First-principles data

Calculations on tetragonal GeSi3 (P-4m2) (3 GPa) with GW (G₀W₀@PBE) yield a calculated minimum direct band gap of 1.061 eV.

Calculations on triclinic MgGaAlSeS2Te (P1) (-0.8% isotropic strain within the (001) plane) with DFT-HSE06 yield a calculated band gap of 3.0 eV.

With DFT-PBEsol, we obtain for tetragonal Fe6ZnSi (P4/mmm) (at the lattice parameters of Fe6SnSi) a mean NN distance of 2.466 angstrom and an avg. NN distance at the Zn site (14 neighbors) of 2.669 angstrom.

With SevenNet-0 (machine-learned potential), we obtain for monoclinic SrSnNb2O8 (C2/m) a Hill-averaged shear modulus G_H of 24.99 GPa, a polycrystalline Young's modulus (Hill) of 64.37 GPa, a Hill-averaged Poisson ratio of 0.288, an aggregate compressional wave velocity V_P of 4.496 km/s, a polycrystalline shear wave velocity of 2.453 km/s and a Θ_D (elastic) of 314.7 K.

Calculations on orthorhombic Ti5Cu (Cmmm) with DFT-PBEsol (remark: without LO-TO splitting) yield a highest optical phonon frequency at Γ of 267 cm-1.

In experiments on Cs2AgBiBr6 (Fm-3m), the smallest direct gap is 2.5 eV (film, optical absorption). With M11, we obtain for elpasolite Cs2AgBiBr6 a calculated minimum direct band gap of 7.865 eV.

Calculations on orthorhombic Ba2PtO4 (Cmmm) with DFT-r2SCAN yield a lowest zone-centre optic mode frequency (negative when imaginary) of 65.51 cm-1.

With DFT-HSE06, we obtain for hexagonal BaCu2Al3 (P6/mmm) (remark: doubtful: it includes the strain energy of another functional's geometry) an E_f of -0.2 eV/atom.

Calculations on hexagonal CaNi3Al2 (P6/mmm) with SevenNet-l3i5 (machine-learned potential) yield an elastic stiffness c44 of 60.82 GPa, a Hill-averaged Poisson ratio of 0.282, an aggregate compressional wave velocity V_P of 6.283 km/s, a polycrystalline shear wave velocity of 3.463 km/s and a Θ_D (elastic) of 464.3 K.

Calculations on tetragonal Li2CdSiSe4 (I-4) (-1.6% [100] uniaxial strain) with PET-OMat-S (machine-learned potential) yield an E_strain of 0.597 meV/atom and a uniaxial stress (+ tensile, − compressive) of -0.463 GPa.

With rMS-RPBEl, we obtain for tetragonal Y8Si5C (I-4) a calculated band gap of 0.0 eV.

With TPSS, we obtain for Pb3MgS2Se2 (R-3m) a calculated band gap of 0.3 eV.

Calculations on tetragonal ScZnIn2 (P4/mmm) with optB86b-vdW yield a near-Fermi-level density of states (DOS, window half-width ≈ 0.2 eV) of 0.333 states/eV per atom and an average band velocity magnitude at E_F of 7.745 10⁵ m/s.

Calculations on hexagonal Ti6Ga2C (P-62m) with DFT-HSE06 yield a lowest zone-centre optic mode frequency (negative when imaginary) of 124.3 cm-1.

With CHGNet 0.3.0 (machine-learned potential), we obtain for rhombohedral Au5Sn (R32) (+1.5% axial strain along [0001] at fixed cross-section) a lowest zone-centre optic mode frequency (negative when imaginary) of -37.38 cm-1.

With DFT-r2SCAN, we obtain for two-layer pseudowollastonite (CaSiO3) (+1% isotropic strain within the (001) plane) an E_strain of 0.963 meV/atom and an average in-plane stress (σ_xx + σ_yy)/2 (tensile > 0) of 1.159 GPa.

Calculations on monoclinic AlNbO4 with GAM yield an average electronic part of the relative permittivity of 4.129 and a directionally averaged long-wavelength refractive index of 2.032.

With DFT-r2SCAN, we obtain for BaSr2Tl4O9 (R32) (remark: without LO-TO splitting) a highest optical phonon frequency at Γ of 570 cm-1.

Calculations on orthorhombic NbGe2 (Fddd) with DFT-HSE06 (remark: without LO-TO splitting) yield a highest optical phonon frequency at Γ of 289 cm-1.

With DFT-PBEsol, we obtain for hexagonal Zr3PtAl3Si2 (P-62m) a near-Fermi-level density of states (DOS, window half-width ≈ 0.2 eV) of 0.820 states/eV per atom, a Hill-averaged shear modulus G_H of 51.99 GPa, a polycrystalline Young's modulus (Hill) of 138.8 GPa, an elastic stiffness c11 of 177.0 GPa, an elastic stiffness c12 of 98.89 GPa and an elastic stiffness c13 of 130.7 GPa.

Calculations on trigonal Ta2Mo2CN (P-3m1) with PET-MAD-S 1.6 (machine-learned potential) yield an elastic stiffness c44 of 60.67 GPa, a Hill-averaged Poisson ratio of 0.370, an aggregate compressional wave velocity V_P of 5.196 km/s, a polycrystalline shear wave velocity of 2.361 km/s and a Θ_D (elastic) of 336.3 K.

With DFT-PBEsol, we obtain for hexagonal MgZrAg (P63/mmc) an elastic stiffness c33 of 186.3 GPa, an elastic stiffness c44 of 26.67 GPa, an intraband plasma frequency ω_p (isotropic average) of 3.929 eV, a bare in-plane plasma frequency ω_p,ab of 2.429 eV, a c-axis unscreened plasma energy of 5.873 eV and a product of resistivity and electron mean free path, averaged over directions of 15.97 10⁻¹⁶ Ω m².

With DFT-HSE06, we obtain for orthorhombic Cs2TlCl3 (Immm) (-0.75% isotropic strain within the (001) plane) (remark: without LO-TO splitting) a highest optical phonon frequency at Γ of 123 cm-1.

Calculations on Mg3Zn4S5Se2 (R3m) with DFT-r2SCAN yield an electron effective mass of 0.21 m_e.

With PET-OMAD-S (machine-learned potential), we obtain for trigonal Al6N3PAs2 (P31m) a Hill-averaged shear modulus G_H of 36.43 GPa, a polycrystalline Young's modulus (Hill) of 98.12 GPa, an elastic stiffness c11 of 141.1 GPa, an elastic stiffness c12 of 79.58 GPa, an elastic stiffness c13 of 79.42 GPa and an elastic stiffness c33 of 219.1 GPa.

With MN12-L, we obtain for ScO2 (P-1) (+3% uniaxial strain along [001]) a calculated band gap of 0.0 eV.

Calculations on CaMgSeS (Amm2) with TM (remark: doubtful) yield a harmonic mean of the directional hole effective masses of 0.852 m_e.

With r2SCAN-L, we obtain for tetragonal CaZnO2 (P-4m2) a harmonic mean of the directional hole effective masses of 3.466 m_e.

Experimentally, unstrained SnS (Pnma) has a volume of 24.54 Å³/atom (diffraction). With MS1, we obtain for α-SnS (-2.25% isotropic strain within the (001) plane) (remark: doubtful: the cell may not be fully relaxed) a volume of 25 Å³/atom.

Calculations on trigonal GaAlBP3 (P3m1) with DFT-PBEsol yield a volume of 17 Å³/atom.

Calculations on cubic NbAlCo4 (F-43m) with DFT-r2SCAN yield a net magnetic moment μ of 1.0 μB/atom.

Calculations on orthorhombic TaPt (Pmma) with DFT-r2SCAN yield an intrinsic resistivity at 300 K of 22 μΩ cm.